First-principles data

crystal; space group; case; functional; remark; result; experiment
AlIn3Bi4; P-43m; -; SevenNet-l3i5 (machine-learned potential); -; "longitudinal sound velocity v_l (polycrystalline) 2.630 km/s; aggregate shear-wave velocity V_S 1.167 km/s; θ_D from the mean sound velocity 115.8 K"; -
BaSrHfZrO6; Pmmm; -0.5% uniaxial strain along [001]; r²SCAN; -; "strain energy per atom 0.277 meV per atom; uniaxial normal stress (compression negative) -1.227 GPa"; -
Ti3PdSi4; Pm; -1% biaxial strain in the (001) plane; r²SCAN; -; "longest Pd–X distance (X = first-shell neighbor) 2.941 Å; ε_zz (z normal to the (001) plane) 1.632 %"; -
Ca3SiSe; Imma; -3% biaxial strain in the (001) plane; r²SCAN; -; "unit-cell parameter a 7.197 Å; b lattice parameter 11.06 Å; cell parameter along the c axis 7.504 Å; mass per unit volume 2.527 g/cc; avg. NN distance r_NN 2.838 Å; minimum distance from Si to its nearest neighbors 2.924 Å"; -
cubic CdF2; -; -; r²SCAN; -; energy relative to the P6222 phase -355.1 meV per atom; -
GaAlAsSb; R3m; +2% biaxial strain in the (10-10) plane; GGA-PBEsol; -; cell volume per atom 26 A^3/atom; -
Mn5O8; C2/m; +2% biaxial strain in the (001) plane, other dimensions held; GGA-PBEsol; doubtful: this method may have relaxed the cell to another structure than the given one; "max. atomic spin moment m_s 4.021 μB; strain energy per atom 7.189 meV per atom; mean in-plane stress (negative in compression) 6.073 GPa"; unstrained Mn5O8 (C2/m): ordered moment 3.8 μB (for Mn, 9 K, neutron powder diffraction)
B2 RhAl; Pm-3m; -; PET-OMat-S (machine-learned potential); -; "longitudinal sound velocity v_l (polycrystalline) 6.260 km/s; aggregate shear-wave velocity V_S 3.404 km/s; θ_D from the mean sound velocity 474.7 K"; -
Zr3W3C5; Cm; -; r²SCAN; -; cell volume per atom 13 A^3/atom; -
AlB2-type YB2; -; -3% uniaxial strain along [11-20], other dimensions held; PET-MAD-S 1.6 (machine-learned potential); -; min. optical phonon freq. at Γ (imag. as negative) 325.7 cm^-1; -
Ca2PbP2; P-4m2; -; MACE-MPA-0 (machine-learned potential); doubtful: the cell is unstable against strain in DFT; "C11 79.63 GPa; C12 37.89 GPa; C13 29.42 GPa; C33 85.18 GPa; C44 -3.76 GPa"; -
Ga4TeSeS2; P3m1; -; revPBE+D3(BJ); doubtful: the gap is so narrow that the bands may be crossed or inverted; theoretical smallest valence-to-conduction band gap at the same k-point 0.094 eV; -
PbGeSiO6; P2; -; GGA-PBE; -; harmonic mean of the directional hole effective masses 3.104 m0; -
4H-SiC; P63mc; +3.6% biaxial strain in the (0001) plane; GGA-PBE; -; "min. optical phonon freq. at Γ (imag. as negative) 189.9 cm^-1; ε_∞ (isotropic average) 7.311"; unstrained SiC (4-layer polytype, P63mc): electronic permittivity 6.56 (in the basal plane, long-wavelength limit of Cauchy fit to measured indices)
ordered In0.8Ga0.2Sb; Cm; -2.4% biaxial strain in the (001) plane; SevenNet-l3i5 (machine-learned potential); -; cell volume per atom 34 A^3/atom; -
TiVO4; Cmmm; +0.75% biaxial strain in the (100) plane; GGA-PBE; -; "electronic density of states near the Fermi level (within about 0.2 eV) 0.506 states/eV per atom; electron spin polarization in an energy window around E_F 99.79 %; max. atomic spin moment m_s 0.957 μB; strain energy per atom 1.805 meV per atom; mean in-plane stress (negative in compression) 3.995 GPa"; -